Calculations on the (111) surface of cubic Ag2O in Pn-3m (8.1 Å film) with PBEsol yield an EA of 4.57 eV.
With HSE06@PBE, we obtain for the (010) surface of SnSi2Ge3 in Imm2 (12.1 Å film, hydrogen-capped) an EA of 3.31 eV.
With revTPSS, we obtain for a 2D slab of ordered SnSe0.75S1.25 (remark: doubtful) an EA of 5.29 eV.
Calculations on a 2D slab of stannous oxide in Pnma, no. 62 (4 monolayers) with r²SCAN+rVV10 yield an EA of 3.23 eV. When SnO (P4/nmm) is measured, the electron affinity is 3.8 eV (printed film about 4 nm thick, UPS).
With HSE06, we obtain for a 2D slab of antimony(III) selenide an EA of 4.17 eV.
Calculations on an In2GaAs2Sb(010) slab in Imm2, no. 44 (6.4 Å thick film) with r²SCAN+D3(BJ) yield an EA of 4.21 eV.
With PBE, we obtain for a sheet of Bi2Sb2SeSTe4 (remark: doubtful) an EA of 4.90 eV.
With r2SCAN, we obtain for the (100) surface of KLaHf2O6 in I-42m (5.7 Å film) an EA of 1.30 eV.
With LDA, we obtain for the (010) surface of Nb2O5 in Pmmn (12.8 Å film) an EA of 5.05 eV. Experimentally, Nb2O5 (phase not stated) has an electron affinity of 4.33 eV.
With LDA, we obtain for an ordered Sn0.5Ge0.5O2(001) slab in P21/c, no. 14 (7.6 Å thick film) an EA of 6.56 eV.
With PBEsol, we obtain for the (11-20) surface of GaAlNP in P3m1 (8.6 Å film) an EA of 3.92 eV.
Calculations on a 2D slab of nickel dibromide in R-3m, no. 166 (3 monolayers) with PBE+D3(BJ) yield an EA of 5.26 eV.
With r2SCAN, we obtain for a 2D slab of hexagonal molybdenum(IV) telluride (2 monolayers) an EA of 3.88 eV. Measurements on MoTe2 (P63/mmc) find an electron affinity of 4.14 eV (film, 5.6 nm, UPS valence edge combined with the Tauc gap).
Calculations on a chalcopyrite-type CuPN2(110) slab (9.3 Å thick film) with PBE+D3(BJ) yield an EA of 4.01 eV.
Calculations on a neutral Te vacancy (6-fold site) in a sheet of SnSb2Te4 (28-atom cell) with HSE06 (remark: doubtful) yield an EA of 4.31 eV.
Calculations on a thortveitite-type zinc pyrovanadate(110) slab (15.1 Å thick film) with r2SCAN yield an EA of 5.20 eV.
Calculations on the (110) surface of YSc2N3 in I4/mmm (9.3 Å film) with PBE yield an EA of 3.14 eV.
Calculations on a sheet of SnZrS2Se2 with r2SCAN yield an EA of 6.20 eV.
Calculations on an ordered CdSe0.5Te0.5(11-20) slab in P3m1, no. 156 (8.9 Å thick film) with PBEsol yield an EA of 4.07 eV.
With PBEsol, we obtain for a Mg6SiGe2(001) slab in Immm, no. 71 (20.2 Å thick film) an EA of 3.75 eV.
Calculations on a PbSnSSe(11-20) slab in R3m, no. 160 (4.2 Å thick film) with revTPSS yield an EA of 3.24 eV.
With PBE, we obtain for the (10-11) surface of Sc2O3 in P-3m1 (10.3 Å film) an EA of 1.38 eV.
Calculations on a β-trisilicon tetranitride(0001) slab (4.4 Å thick film) with PBEsol+D3(BJ) yield an EA of 4.68 eV. In experiments on Si3N4 (amorphous), the electron affinity is 2.1 eV.
Calculations on a h-magnesia(0001) slab in P63/mmc, no. 194 (6.3 Å thick film) with r2SCAN yield an EA of 1.94 eV. In experiments on MgO (Fm-3m), the electron affinity is 1.2 eV.
With optB88-vdW, we obtain for a 2D slab of GeSb2S2Te2 in R3m, no. 160 (1-layer-thick film) (remark: doubtful) an EA of 3.97 eV.
With r2SCAN, we obtain for a zincblende Si0.5Ge0.5(110) slab in F-43m, no. 216 (11.9-Å-thick slab passivated with hydrogen) an EA of 3.40 eV.
Calculations on a PbSiGe2(11-20) slab in P3m1, no. 156 (10.4 Å thick film) with PBE yield an EA of 4.19 eV.
Calculations on an yttrium(III) oxide(0001) slab in R-3c, no. 167 (10.0 Å thick film) with LDA yield an EA of 1.37 eV. Experimentally, Y2O3 (Ia-3) has an electron affinity of 1.84 eV.
Calculations on a sheet of Cd4IBr5Cl2 with LDA (remark: doubtful) yield an EA of 3.87 eV.
Calculations on an ordered In0.4Ga0.6As(100) slab in Imm2, no. 44 (4.2 Å thick film) with PBE yield an EA of 3.67 eV.
Calculations on a 2D slab of LuTlAsCl in R3m, no. 160 (4 monolayers) with PBE+D3(BJ) (remark: doubtful) yield an EA of 4.96 eV.
Calculations on an InGaPSb(11-20) slab in R3m, no. 160 (4.2 Å thick film) with HSE06+D3(BJ) yield an EA of 3.39 eV.